Simulation summary

Ge₈H₂₄N₆NiO₄ (P1̄); rVV10; net magnetic moment μ 0.05 Bohr magnetons per atom
FeTi₂Si₂ (P4/mbm), ε_biax = +1.5% in the (100) plane; BEEF-vdW; net magnetic moment μ 0.17 Bohr magnetons per atom
WP (P6₃/mmc); mBEEF; volume per atom 14.0 Å3/atom; vs lab value: WP (Pnma): volume 14.39 Å³/atom (diffraction)
ScZrP₂ (R3̄m); N12; calculated energy gap 0.00 eV